Crystal  Symmetry  System  Functional  Result  experiment
rocksalt barium selenide  Fm-3m  (001) in-plane biaxial strain of -2%  SCAN  volume 35.6 Å³ per atom  unstrained BaSe (Fm-3m): volume 35.94 Å³/atom (diffraction)
trigonal TiHf2C3  P-3m1  -  vdW-DF2  density of states within about 0.2 eV of the Fermi level 0.146 states/eV per atom  -